First-principles data

LDA run on TiMo2 (Fmmm), (010) surface, 11.4 Å film (remark: doubtful: it includes the strain energy of another functional's geometry) finished: surface energy = 2.8 J/m2
PBE+D3 run on strontium disilicide (SrSi2) (P4332) (remark: doubtful: it includes the strain energy of another functional's geometry) finished: formation energy = -0.4 eV/atom [lab value: SrSi2 (I41/amd): formation enthalpy -120.9 kJ/mol (298 K, Knudsen effusion mass spectrometry and weight loss)]
PBE+D3(BJ) run on AgCuIn4 (I422), (100) surface plane, 10.3 Å thick film finished: theoretical band gap = 0.0 eV
LDA run on In2SeS (R3m), freestanding sheet, 4-layer (remark: doubtful) finished: electron affinity = 5.0 eV
LDA run on SnPtSe4 (P-3m1), neutral Sn-on-Se antisite defect (next to 3 Pt), 24-atom simulation cell finished: density of states within about 0.4 eV of the Fermi level = 0.302 states/eV per atom
LDA run on TiSnSe4 (P2/m), freestanding sheet, 1 layer thick finished: work function = 5.9 eV
vdW-DF-cx run on LiCrSSe (R3m) finished: volume = 17 Å³/atom
MACE-MPA-0 (machine-learned potential) run on Zn8SeS6O (F-43m) finished: volume = 19 Å³/atom
PBEsol run on CsRbTi4C2P2 (I4mm) finished: formation energy = -0.4 eV/atom
PBE+D3 run on wurtzite cadmium(II) telluride (P63mc), (10-10) surface plane, 16.2 Å thick film finished: ionization potential = 5.3 eV [lab value: CdTe (F-43m): ionisation energy 5.7 eV]
MACE-MPA-0 (machine-learned potential) run on Sn2HfGeSi2N8 (Pm), neutral vacancy on the N sublattice (site 1 of 8), 28-site supercell, all Δμ = 0 relative to the elemental phases finished: formation energy = 0.9 eV
PBE run on TaTiAl6 (P-6m2), neutral Al vacancy (site 2 of 2), 24-atom cell, from the pure elements (remark: doubtful: it includes the strain energy of another functional's geometry) finished: formation energy = 1.0 eV
r2SCAN run on TiPtSi (Pnma), neutral Si-on-Ti antisite defect, 24-site supercell, all Δμ = 0 relative to the elemental phases finished: formation energy = 4.2 eV
r2SCAN run on Ge3SiO8 (C2/m), Ga substituting for Si, 1 in 4 finished: substitution energy = 4.4 eV
PBE run on InGaO3 (R32), neutral Ga vacancy, 40-atom cell finished: mean outward shift of the defect site's first shell of neighbours = 0.193 Å, largest shift of a host atom = 0.237 Å
PBEsol run on PtNiGeSi (Pmn21), (100) surface plane, 5.3 Å thick film finished: mean distance to the nearest neighbour = 2.322 Å, distance between the film's outermost nuclei = 3.533 Å, shortest distance between two atoms = 2.271 Å
PBEsol run on Ti3Co3Ge2Si (P3), neutral Co vacancy, 27-atom cell, from the pure elements finished: formation energy = 1.9 eV
PBEsol run on InBNSb (R3m), N-site S, 1 in every 7 substituted finished: lattice constant a = 3.672 Å, lattice constant c = 18.20 Å, mean distance from the doped site to its nearest neighbour = 1.928 Å, change in volume per atom = 3.707 %
PBE run on delta′-LiAl3 (Pm-3m), (111) surface, 11.6 Å film finished: work function = 4.0 eV
PBE run on orthorhombic cobalt ditelluride, Co-site Zn, 1 in every 8 substituted finished: substitution energy = 0.6 eV
LDA run on scandium orthoaluminate (ScAlO3) (R-3), neutral vacancy on the Sc sublattice, 40-site supercell, all Δμ = 0 relative to the elemental phases finished: formation energy = 13.4 eV
PET-OMAD-S (machine-learned potential) run on Pd5Pt3Ge4Si4 (Cm) finished: bulk modulus = 156 GPa
r2SCAN run on Li3LaCSe (P3m1), (11-20) surface, 10.1 Å film finished: ionization potential = 2.9 eV
SevenNet-l3i5 (machine-learned potential) run on BaPtSi3 (I4mm), (100) surface plane, 6.6 Å thick film finished: surface energy = 0.6 J/m2
SevenNet-l3i5 (machine-learned potential) run on SnGeSe2 (R3m) finished: volume = 26 Å³/atom
r2SCAN run on iridarsenite (iridium diarsenide) (P21/c), (010) surface plane, 12.2 Å thick film finished: surface energy = 1.5 J/m2
PBE run on TiRe, (010) thin film, slab thickness ca. 9 Å, Miller indices {110} in the underlying cubic lattice, Al substitution at the outermost Ti positions finished: mean distance to the nearest neighbour = 2.622 Å, height between the outermost atoms = 7.292 Å, distance from a replaced site to the nearest atom of the rest of the film = 2.699 Å
PBEsol run on TaNbN (P3m1), neutral C in an interstitial position, 27-atom simulation cell finished: largest shift of a host atom = 0.177 Å
PBE+D3(BJ) run on SnPtSSe3 (Pm), sheet, 4 layers (remark: doubtful: the gap is so narrow that the bands may be inverted) finished: electron effective mass = 0.97 m_e
PBE run on cubic hafnium dioxide (Fm-3m) finished: highest zone-centre vibration of the computed cell = 685.8 cm⁻¹
r2SCAN run on Li2Sb2Se3S (Pm) finished: volume = 24 Å³/atom
revPBE+D3(BJ) run on In3GaS4 (P3m1), Pb substituting for In (site 3 of 3), 1 in 12 (remark: doubtful: it includes the strain energy of another functional's geometry) finished: substitution energy = 1.5 eV